Simulation summary

According to HSE06, Au2GeSSe2 (Imm2, #44) has a formation energy from the elements of -0.05 eV atom⁻¹.
At the PET-MAD-S 1.6 (machine-learned potential) level, TaCu (Pmmn, #59) (remark: doubtful: it relaxed to a cell whose proportions differ from the given one's by over 8%) shows a K_0 of 166 GPa.
According to PBEsol, NiAg2Cu3 (P2/m, #10) has a K_0 of 155 GPa.
At the r2SCAN level, ScO2 (C2/m, #12) (remark: without LO-TO splitting) shows a top zone-centre optical mode of 964 1/cm.
At the optB88-vdW level, Mo4W (P-1, #2) shows a calculated electronic band gap of 0.00 eV.
At the r2SCAN level, Ga2Zn (C2/m) shows an average volume per atom of 16.7 A^3/atom.
According to SevenNet-l3i5 (machine-learned potential), Al2In2AsBi3 (Pmm2, #25) has a K_0 of 38 GPa.
According to PET-OMat-S (machine-learned potential), PtZnGa (P-62m, #189) (remark: without LO-TO splitting) has a top zone-centre optical mode of 211 1/cm.
According to PBEsol+D3(BJ), Li2AgBiS4 (I-42m, #121) has a calculated lowest direct band-gap energy E_dir of 0.472 eV.
According to LDA, AgAsN2 (I-42d) (remark: doubtful) has a harmonic mean of the directional hole effective masses of 1.358 mₑ.
At the r2SCAN+rVV10 level, PtNi (R-3m, #166) shows an electronic density of states near the Fermi level (within about 0.2 eV) of 0.614 states/eV per atom, a mean Fermi speed of 5.558 10⁵ m/s, a spin polarization near the Fermi level of -42.51 % and a highest spin magnetic moment among all atomic sites of 0.977 Bohr magnetons. Experiment gives Ni0.5Pt0.5 (alloy, Fm-3m) an ordered moment of 0.28 μB (for Ni, magnetic diffuse neutron scattering).
At the mTASK level, BeZn3S4 (P-43m, #215) shows an electron band mass of 0.40 mₑ.